[revPBE] (010) Mg₂CdO₃ surface in No. 71, 9.0 Å thick layer: calculated smallest direct gap = 1.863 eV
[HSE06+D3(BJ)] B3AlP2As2 in Cm, (010) surface, 3.4 Å film: calculated smallest direct gap = 2.072 eV
[LDA] (110) rock-salt RbBr surface, 12.4 Å thick layer: calculated smallest direct gap = 3.481 eV [experiment: bulk RbBr (Fm-3m): band gap 7.2 eV]
[optB88-vdW] SnGeSeTe in No. 160: calculated smallest direct gap = 0.267 eV